{"compound": "Al8Rh2Fe", "system": "thin (001)-oriented layer, about 11 Å thick (on the ordered crystal's own axes), with In for the outermost Al", "method": "vdW-DF-C09", "remark": "doubtful", "spin polarisation of the electronic states near the Fermi level [%]": 5.78, "maximum local spin moment [μ_B]": 0.328}
{"compound": "magnesium tin nitride(110) slab", "space_group": "I-42d", "system": "8.5 Å film", "method": "MS1", "EA [eV]": 4.16}
{"compound": "PtHoSi", "space_group": "Pnma", "method": "TASK", "calculated band gap Eg [eV]": 0.00}
{"compound": "Ag7Pd2", "space_group": "P-31m", "method": "HSE06", "remark": "doubtful", "N(E) within ~0.2 eV of EF [states/eV per atom]": 0.272}
{"compound": "Al4GaPAs4(100) slab", "space_group": "Imm2", "system": "6.0 Å film", "method": "HLE17", "EA [eV]": 5.51}
{"compound": "Cu2InSe2S", "space_group": "Cc", "system": "neutral Se vacancy (next to 3 Cu and 1 In), 36-atom cell", "method": "LDA", "N(E) within ~0.4 eV of EF [states/eV per atom]": 0.411}
{"compound": "MoVTi6C4", "space_group": "R3m", "system": "Va_C (q = 0) (next to 6 Ti), 24-atom cell", "method": "HSE06", "N(E) within ~0.4 eV of EF [states/eV per atom]": 0.595}
{"compound": "SrNiCuSi", "space_group": "P-6m2", "system": "(11-20) surface, 4.0 Å film", "method": "PBEsol", "E_vac − EF [eV]": 3.40}
{"compound": "Al3B2As5", "space_group": "Imm2", "system": "(100) surface, 7.4 Å film", "method": "r²SCAN", "calculated band gap Eg [eV]": 0.74}
{"compound": "NaTePO5", "space_group": "P-1", "system": "F_O (site 5 of 5), 1 in 20", "method": "HSE06", "calculated largest gap near EF [eV]": 2.115, "calculated HOMO-LUMO gap [eV]": 1.578, "total magnetization of the cell [μ_B]": 1, "maximum local spin moment [μ_B]": 0.189, "observed": "undoped NaTePO5 (P-1): band gap 3.83 eV (powder, 298 K, UV-vis-NIR diffuse reflectance)"}
{"compound": "cadmium tin diarsenide", "space_group": "P-4m2", "system": "v_Sn (q = 0), 32-atom cell, from the pure elements", "method": "BEEF-vdW", "remark": "doubtful", "defect formation enthalpy ΔHf [eV]": 2.69}
{"compound": "AlAsS4", "space_group": "I-4", "method": "HSE06", "remark": "doubtful", "orientationally averaged effective hole mass (harmonic average) [m₀]": 1.347}
{"compound": "SnAgY", "system": "thin (10-10)-oriented layer, about 8 Å thick", "method": "SOGGA", "N(E) within ~0.2 eV of EF [states/eV per atom]": 0.631}
{"compound": "CuIr8", "space_group": "I4/mmm", "method": "PET-OMat-S (machine-learned potential)", "formation energy [eV per atom]": 0.07}
{"compound": "La5Rh2Au", "space_group": "Fmmm", "system": "neutral Au-on-La antisite (site 1 of 3), 32-atom cell", "method": "SOGGA", "N(E) within ~0.4 eV of EF [states/eV per atom]": 0.979}
{"compound": "ZrSe2I2", "system": "2D form", "method": "TASK", "E_vac − E_VBM [eV]": 6.11}
{"compound": "AgNa2Cl3", "space_group": "I4/mmm", "method": "N12-SX", "electron effective mass m* [m₀]": 0.40}
{"compound": "C15 Co2Ti", "space_group": "Fd-3m", "system": "Mg_Co, 1 in 16", "method": "PBEsol", "N(E) within ~0.4 eV of EF [states/eV per atom]": 1.387}
{"compound": "Ga4W", "space_group": "Im-3m", "system": "v_Ga (q = 0), 40-atom cell, W-rich", "method": "r²SCAN", "defect formation enthalpy ΔHf [eV]": 3.60}
{"compound": "ZrNiGeAs(100) slab", "space_group": "P4/nmm", "system": "3.7 Å film", "method": "r²SCAN", "γ_surf [J m-2]": 1.37}
{"compound": "NbZrHf2N4", "space_group": "I-4m2", "system": "N_i (q = 0), 32-atom cell", "method": "r²SCAN+SOC", "N(E) within ~0.4 eV of EF [states/eV per atom]": 0.322}
{"compound": "gold", "space_group": "Fm-3m", "system": "As_Au, 1 in 27", "method": "r²SCAN+SOC", "N(E) within ~0.4 eV of EF [states/eV per atom]": 0.273}
{"compound": "RhNaRb2Br6", "system": "thin (10-10)-oriented layer, about 13 Å thick (on the ordered crystal's own axes), with K for the outermost Rb", "method": "sX-LDA", "calculated minimum vertical band gap [eV]": 3.132}
{"compound": "CoNa3O2(100) slab", "space_group": "P42/mnm", "system": "4.6 Å film", "method": "SevenNet-0 (machine-learned potential)", "γ_surf [J m-2]": 0.38}